{"compound": "Ti4C2AsP", "space_group": "P-6m2", "method": "r2SCAN meta-GGA", "remark": "metallic, and in good metals electrons carry most of the heat", "electronic part of the thermal conductivity at 300 K derived from the electrical resistivity via the W–F law [W m-1 K-1]": 13, "ratio of bulk to shear moduli (K/G)": 1.92, "longitudinal sound velocity [km s⁻¹]": 7.85, "shear wave velocity [km s⁻¹]": 4.35, "Debye velocity [km s⁻¹]": 4.85, "θD [K]": 615, "minimal lattice thermal conductivity (k_min) [W m-1 K-1]": 1.7}
{"compound": "TaZr2Si2", "space_group": "P4/mbm, no. 127", "method": "r2SCAN meta-GGA", "remark": "metallic, and in good metals electrons carry most of the heat", "electronic part of the thermal conductivity at 300 K derived from the electrical resistivity via the W–F law [W m-1 K-1]": 48, "ratio of bulk to shear moduli (K/G)": 1.43, "longitudinal sound velocity [km s⁻¹]": 6.36, "shear wave velocity [km s⁻¹]": 3.83, "Debye velocity [km s⁻¹]": 4.23, "θD [K]": 484, "minimal lattice thermal conductivity (k_min) [W m-1 K-1]": 1.2}
{"compound": "MoVGe4", "space_group": "C2/m, no. 12", "method": "r2SCAN meta-GGA", "remark": "metallic, and in good metals electrons carry most of the heat", "electronic part of the thermal conductivity at 300 K derived from the electrical resistivity via the W–F law [W m-1 K-1]": 33, "ratio of bulk to shear moduli (K/G)": 1.15, "longitudinal sound velocity [km s⁻¹]": 6.28, "shear wave velocity [km s⁻¹]": 3.98, "Debye velocity [km s⁻¹]": 4.38, "θD [K]": 531, "minimal lattice thermal conductivity (k_min) [W m-1 K-1]": 1.3}
{"compound": "VTi3C2Sb2", "space_group": "P3m1, no. 156", "method": "r2SCAN meta-GGA", "remark": "metallic, and in good metals electrons carry most of the heat", "electronic part of the thermal conductivity at 300 K derived from the electrical resistivity via the W–F law [W m-1 K-1]": 32, "ratio of bulk to shear moduli (K/G)": 1.95, "longitudinal sound velocity [km s⁻¹]": 6.24, "shear wave velocity [km s⁻¹]": 3.44, "Debye velocity [km s⁻¹]": 3.84, "θD [K]": 468, "minimal lattice thermal conductivity (k_min) [W m-1 K-1]": 1.2}
{"compound": "Ga6Zr10C", "space_group": "P-31m, no. 162", "method": "r2SCAN meta-GGA", "remark": "metallic, and in good metals electrons carry most of the heat", "electronic part of the thermal conductivity at 300 K derived from the electrical resistivity via the W–F law [W m-1 K-1]": 5.2, "ratio of bulk to shear moduli (K/G)": 1.73, "longitudinal sound velocity [km s⁻¹]": 5.53, "shear wave velocity [km s⁻¹]": 3.16, "Debye velocity [km s⁻¹]": 3.51, "θD [K]": 390, "minimal lattice thermal conductivity (k_min) [W m-1 K-1]": 0.92}
{"compound": "Al3RhSc3Si2", "space_group": "P-62m, no. 189", "method": "r2SCAN meta-GGA", "remark": "metallic, and in good metals electrons carry most of the heat", "electronic part of the thermal conductivity at 300 K derived from the electrical resistivity via the W–F law [W m-1 K-1]": 18, "ratio of bulk to shear moduli (K/G)": 1.35, "longitudinal sound velocity [km s⁻¹]": 7.59, "shear wave velocity [km s⁻¹]": 4.63, "Debye velocity [km s⁻¹]": 5.12, "θD [K]": 593, "minimal lattice thermal conductivity (k_min) [W m-1 K-1]": 1.4}
{"compound": "PdZnIn4", "space_group": "P4/mmm", "method": "r2SCAN meta-GGA", "remark": "metallic, and in good metals electrons carry most of the heat", "electronic part of the thermal conductivity at 300 K derived from the electrical resistivity via the W–F law [W m-1 K-1]": 88, "ratio of bulk to shear moduli (K/G)": 2.45, "longitudinal sound velocity [km s⁻¹]": 3.61, "shear wave velocity [km s⁻¹]": 1.86, "Debye velocity [km s⁻¹]": 2.08, "θD [K]": 220, "minimal lattice thermal conductivity (k_min) [W m-1 K-1]": 0.51}
{"compound": "GaPdHo", "space_group": "Pnma, no. 62", "method": "r2SCAN meta-GGA", "remark": "metallic, and in good metals electrons carry most of the heat", "electronic part of the thermal conductivity at 300 K derived from the electrical resistivity via the W–F law [W m-1 K-1]": 18, "ratio of bulk to shear moduli (K/G)": 3.93, "longitudinal sound velocity [km s⁻¹]": 3.82, "shear wave velocity [km s⁻¹]": 1.67, "Debye velocity [km s⁻¹]": 1.88, "θD [K]": 209, "minimal lattice thermal conductivity (k_min) [W m-1 K-1]": 0.55}
{"compound": "HfTe3", "space_group": "P2_1/m, no. 11", "method": "r²SCAN+rVV10", "remark": "metallic, and in good metals electrons carry most of the heat", "Wiedemann–Franz estimate of the electron thermal conductivity in r2SCAN at 300 K [W m-1 K-1]": 6.1, "ratio of bulk to shear moduli (K/G)": 1.79, "longitudinal sound velocity [km s⁻¹]": 2.74, "shear wave velocity [km s⁻¹]": 1.55, "Debye velocity [km s⁻¹]": 1.72, "θD [K]": 167, "minimal lattice thermal conductivity (k_min) [W m-1 K-1]": 0.34}
{"compound": "B19 IrW", "method": "r2SCAN meta-GGA", "remark": "metallic, and in good metals electrons carry most of the heat", "electronic part of the thermal conductivity at 300 K derived from the electrical resistivity via the W–F law [W m-1 K-1]": 62, "ratio of bulk to shear moduli (K/G)": 1.84, "longitudinal sound velocity [km s⁻¹]": 5.43, "shear wave velocity [km s⁻¹]": 3.05, "Debye velocity [km s⁻¹]": 3.39, "θD [K]": 411, "minimal lattice thermal conductivity (k_min) [W m-1 K-1]": 1.1}
{"compound": "Nb4N5", "space_group": "I4/m, no. 87", "method": "r2SCAN meta-GGA", "remark": "metallic, and in good metals electrons carry most of the heat", "electronic part of the thermal conductivity at 300 K derived from the electrical resistivity via the W–F law [W m-1 K-1]": 6.7, "ratio of bulk to shear moduli (K/G)": 1.70, "longitudinal sound velocity [km s⁻¹]": 8.45, "shear wave velocity [km s⁻¹]": 4.85, "Debye velocity [km s⁻¹]": 5.39, "θD [K]": 716, "minimal lattice thermal conductivity (k_min) [W m-1 K-1]": 2.0}
{"compound": "Al6AuCa", "space_group": "P4/mmm, no. 123", "method": "r2SCAN meta-GGA", "remark": "metallic, and in good metals electrons carry most of the heat", "electronic part of the thermal conductivity at 300 K derived from the electrical resistivity via the W–F law [W m-1 K-1]": 65, "ratio of bulk to shear moduli (K/G)": 1.73, "longitudinal sound velocity [km s⁻¹]": 5.82, "shear wave velocity [km s⁻¹]": 3.33, "Debye velocity [km s⁻¹]": 3.70, "θD [K]": 407, "minimal lattice thermal conductivity (k_min) [W m-1 K-1]": 0.95}
{"compound": "Sn2PdRhBa", "space_group": "P4/nmm, no. 129", "method": "r2SCAN meta-GGA", "remark": "metallic, and in good metals electrons carry most of the heat", "electronic part of the thermal conductivity at 300 K derived from the electrical resistivity via the W–F law [W m-1 K-1]": 29, "ratio of bulk to shear moduli (K/G)": 2.57, "longitudinal sound velocity [km s⁻¹]": 3.85, "shear wave velocity [km s⁻¹]": 1.95, "Debye velocity [km s⁻¹]": 2.19, "θD [K]": 226, "minimal lattice thermal conductivity (k_min) [W m-1 K-1]": 0.52}
{"compound": "HfScP2", "space_group": "I4_1/amd, no. 141", "method": "r2SCAN meta-GGA", "remark": "metallic, and in good metals electrons carry most of the heat", "electronic part of the thermal conductivity at 300 K derived from the electrical resistivity via the W–F law [W m-1 K-1]": 38, "ratio of bulk to shear moduli (K/G)": 1.51, "longitudinal sound velocity [km s⁻¹]": 6.06, "shear wave velocity [km s⁻¹]": 3.59, "Debye velocity [km s⁻¹]": 3.98, "θD [K]": 451, "minimal lattice thermal conductivity (k_min) [W m-1 K-1]": 1.1}
{"compound": "Zr6GaN4", "space_group": "Cmcm, no. 63", "method": "r2SCAN meta-GGA", "remark": "metallic, and in good metals electrons carry most of the heat", "electronic part of the thermal conductivity at 300 K derived from the electrical resistivity via the W–F law [W m-1 K-1]": 12, "ratio of bulk to shear moduli (K/G)": 1.83, "longitudinal sound velocity [km s⁻¹]": 6.87, "shear wave velocity [km s⁻¹]": 3.87, "Debye velocity [km s⁻¹]": 4.30, "θD [K]": 528, "minimal lattice thermal conductivity (k_min) [W m-1 K-1]": 1.4}
{"compound": "ordered Zr2In0.5Al0.5C", "space_group": "P-6m2, no. 187", "method": "r2SCAN meta-GGA", "remark": "metallic, and in good metals electrons carry most of the heat", "electronic part of the thermal conductivity at 300 K derived from the electrical resistivity via the W–F law [W m-1 K-1]": 38, "ratio of bulk to shear moduli (K/G)": 1.38, "longitudinal sound velocity [km s⁻¹]": 6.42, "shear wave velocity [km s⁻¹]": 3.90, "Debye velocity [km s⁻¹]": 4.30, "θD [K]": 490, "minimal lattice thermal conductivity (k_min) [W m-1 K-1]": 1.2}
{"compound": "V4CP2N", "space_group": "P-3m1, no. 164", "method": "r2SCAN meta-GGA", "remark": "metallic, and in good metals electrons carry most of the heat", "electronic part of the thermal conductivity at 300 K derived from the electrical resistivity via the W–F law [W m-1 K-1]": 18, "ratio of bulk to shear moduli (K/G)": 1.70, "longitudinal sound velocity [km s⁻¹]": 8.75, "shear wave velocity [km s⁻¹]": 5.02, "Debye velocity [km s⁻¹]": 5.58, "θD [K]": 747, "minimal lattice thermal conductivity (k_min) [W m-1 K-1]": 2.1}
{"compound": "Sn2Zn2ScY", "space_group": "P6_3/mmc, no. 194", "method": "r2SCAN meta-GGA", "remark": "metallic, and in good metals electrons carry most of the heat", "electronic part of the thermal conductivity at 300 K derived from the electrical resistivity via the W–F law [W m-1 K-1]": 27, "ratio of bulk to shear moduli (K/G)": 1.53, "longitudinal sound velocity [km s⁻¹]": 4.56, "shear wave velocity [km s⁻¹]": 2.70, "Debye velocity [km s⁻¹]": 2.99, "θD [K]": 318, "minimal lattice thermal conductivity (k_min) [W m-1 K-1]": 0.71}
{"compound": "CuLaGe2", "space_group": "Cmcm, no. 63", "method": "r2SCAN meta-GGA", "remark": "metallic, and in good metals electrons carry most of the heat", "electronic part of the thermal conductivity at 300 K derived from the electrical resistivity via the W–F law [W m-1 K-1]": 20, "ratio of bulk to shear moduli (K/G)": 1.88, "longitudinal sound velocity [km s⁻¹]": 4.58, "shear wave velocity [km s⁻¹]": 2.56, "Debye velocity [km s⁻¹]": 2.85, "θD [K]": 312, "minimal lattice thermal conductivity (k_min) [W m-1 K-1]": 0.73}
{"compound": "PtMn2Ti3", "space_group": "P4/mmm, no. 123", "method": "r2SCAN meta-GGA", "remark": "metallic, and in good metals electrons carry most of the heat", "electronic part of the thermal conductivity at 300 K derived from the electrical resistivity via the W–F law [W m-1 K-1]": 62, "ratio of bulk to shear moduli (K/G)": 2.41, "longitudinal sound velocity [km s⁻¹]": 5.90, "shear wave velocity [km s⁻¹]": 3.05, "Debye velocity [km s⁻¹]": 3.41, "θD [K]": 423, "minimal lattice thermal conductivity (k_min) [W m-1 K-1]": 1.2}
{"compound": "V2Ti2C3", "space_group": "C2/m, no. 12", "method": "r2SCAN meta-GGA", "remark": "metallic, and in good metals electrons carry most of the heat", "electronic part of the thermal conductivity at 300 K derived from the electrical resistivity via the W–F law [W m-1 K-1]": 38, "ratio of bulk to shear moduli (K/G)": 1.62, "longitudinal sound velocity [km s⁻¹]": 8.80, "shear wave velocity [km s⁻¹]": 5.13, "Debye velocity [km s⁻¹]": 5.69, "θD [K]": 766, "minimal lattice thermal conductivity (k_min) [W m-1 K-1]": 2.2}
{"compound": "Zn3Ta", "space_group": "Pm-3m, no. 221", "method": "r2SCAN meta-GGA", "remark": "metallic, and in good metals electrons carry most of the heat", "electronic part of the thermal conductivity at 300 K derived from the electrical resistivity via the W–F law [W m-1 K-1]": 65, "ratio of bulk to shear moduli (K/G)": 1.75, "longitudinal sound velocity [km s⁻¹]": 4.91, "shear wave velocity [km s⁻¹]": 2.80, "Debye velocity [km s⁻¹]": 3.11, "θD [K]": 378, "minimal lattice thermal conductivity (k_min) [W m-1 K-1]": 0.98}
{"compound": "C15 HfNi2", "space_group": "Fd-3m", "method": "r2SCAN meta-GGA", "remark": "metallic, and in good metals electrons carry most of the heat", "electronic part of the thermal conductivity at 300 K derived from the electrical resistivity via the W–F law [W m-1 K-1]": 13, "ratio of bulk to shear moduli (K/G)": 2.06, "longitudinal sound velocity [km s⁻¹]": 5.14, "shear wave velocity [km s⁻¹]": 2.79, "Debye velocity [km s⁻¹]": 3.12, "θD [K]": 390, "minimal lattice thermal conductivity (k_min) [W m-1 K-1]": 1.1}
{"compound": "PtBaSb", "space_group": "P-6m2, no. 187", "experiment": "Debye temperature = 186 K (single crystal, calorimetric, low-temperature specific heat)", "method": "r²SCAN+rVV10", "remark": "metallic, and in good metals electrons carry most of the heat", "Wiedemann–Franz estimate of the electron thermal conductivity in r2SCAN at 300 K [W m-1 K-1]": 17, "ratio of bulk to shear moduli (K/G)": 2.66, "longitudinal sound velocity [km s⁻¹]": 3.43, "shear wave velocity [km s⁻¹]": 1.72, "Debye velocity [km s⁻¹]": 1.92, "θD [K]": 186, "minimal lattice thermal conductivity (k_min) [W m-1 K-1]": 0.40}
{"compound": "cubic Sn3Y", "experiment": "Debye temperature = 210 K (calorimetric)", "method": "r2SCAN meta-GGA", "remark": "metallic, and in good metals electrons carry most of the heat", "electronic part of the thermal conductivity at 300 K derived from the electrical resistivity via the W–F law [W m-1 K-1]": 27, "ratio of bulk to shear moduli (K/G)": 4.43, "longitudinal sound velocity [km s⁻¹]": 3.39, "shear wave velocity [km s⁻¹]": 1.41, "Debye velocity [km s⁻¹]": 1.60, "θD [K]": 161, "minimal lattice thermal conductivity (k_min) [W m-1 K-1]": 0.39}
{"compound": "Sc4PS4", "space_group": "I4/m, no. 87", "method": "r2SCAN meta-GGA", "remark": "metallic, and in good metals electrons carry most of the heat", "electronic part of the thermal conductivity at 300 K derived from the electrical resistivity via the W–F law [W m-1 K-1]": 22, "ratio of bulk to shear moduli (K/G)": 1.45, "longitudinal sound velocity [km s⁻¹]": 6.98, "shear wave velocity [km s⁻¹]": 4.18, "Debye velocity [km s⁻¹]": 4.63, "θD [K]": 509, "minimal lattice thermal conductivity (k_min) [W m-1 K-1]": 1.2}
{"compound": "GaCuNiLa", "space_group": "R3m, no. 160", "method": "r2SCAN meta-GGA", "remark": "metallic, and in good metals electrons carry most of the heat", "electronic part of the thermal conductivity at 300 K derived from the electrical resistivity via the W–F law [W m-1 K-1]": 23, "ratio of bulk to shear moduli (K/G)": 2.64, "longitudinal sound velocity [km s⁻¹]": 4.23, "shear wave velocity [km s⁻¹]": 2.13, "Debye velocity [km s⁻¹]": 2.38, "θD [K]": 266, "minimal lattice thermal conductivity (k_min) [W m-1 K-1]": 0.66}
{"compound": "ZnNiP", "space_group": "F-43m, no. 216", "method": "r2SCAN meta-GGA", "remark": "metallic, and in good metals electrons carry most of the heat", "electronic part of the thermal conductivity at 300 K derived from the electrical resistivity via the W–F law [W m-1 K-1]": 37, "ratio of bulk to shear moduli (K/G)": 5.59, "longitudinal sound velocity [km s⁻¹]": 5.28, "shear wave velocity [km s⁻¹]": 2.01, "Debye velocity [km s⁻¹]": 2.28, "θD [K]": 285, "minimal lattice thermal conductivity (k_min) [W m-1 K-1]": 0.92}
{"compound": "AlNbIr2", "space_group": "P4/mmm, no. 123", "method": "r2SCAN meta-GGA", "remark": "metallic, and in good metals electrons carry most of the heat", "electronic part of the thermal conductivity at 300 K derived from the electrical resistivity via the W–F law [W m-1 K-1]": 84, "ratio of bulk to shear moduli (K/G)": 1.87, "longitudinal sound velocity [km s⁻¹]": 5.64, "shear wave velocity [km s⁻¹]": 3.15, "Debye velocity [km s⁻¹]": 3.51, "θD [K]": 427, "minimal lattice thermal conductivity (k_min) [W m-1 K-1]": 1.1}
{"compound": "Zr3GaN2", "space_group": "P6_3/mmc, no. 194", "method": "r2SCAN meta-GGA", "remark": "metallic, and in good metals electrons carry most of the heat", "electronic part of the thermal conductivity at 300 K derived from the electrical resistivity via the W–F law [W m-1 K-1]": 11, "ratio of bulk to shear moduli (K/G)": 1.59, "longitudinal sound velocity [km s⁻¹]": 6.90, "shear wave velocity [km s⁻¹]": 4.03, "Debye velocity [km s⁻¹]": 4.47, "θD [K]": 543, "minimal lattice thermal conductivity (k_min) [W m-1 K-1]": 1.4}
{"compound": "InNi2Y2", "space_group": "Cmmm, no. 65", "method": "r2SCAN meta-GGA", "remark": "metallic, and in good metals electrons carry most of the heat", "electronic part of the thermal conductivity at 300 K derived from the electrical resistivity via the W–F law [W m-1 K-1]": 41, "ratio of bulk to shear moduli (K/G)": 2.13, "longitudinal sound velocity [km s⁻¹]": 4.51, "shear wave velocity [km s⁻¹]": 2.42, "Debye velocity [km s⁻¹]": 2.71, "θD [K]": 295, "minimal lattice thermal conductivity (k_min) [W m-1 K-1]": 0.70}
{"compound": "ordered Cu3Ga0.5Al0.5", "space_group": "P-6m2, no. 187", "method": "r2SCAN meta-GGA", "remark": "metallic, and in good metals electrons carry most of the heat", "electronic part of the thermal conductivity at 300 K derived from the electrical resistivity via the W–F law [W m-1 K-1]": 150, "ratio of bulk to shear moduli (K/G)": 2.83, "longitudinal sound velocity [km s⁻¹]": 5.19, "shear wave velocity [km s⁻¹]": 2.55, "Debye velocity [km s⁻¹]": 2.86, "θD [K]": 371, "minimal lattice thermal conductivity (k_min) [W m-1 K-1]": 1.1}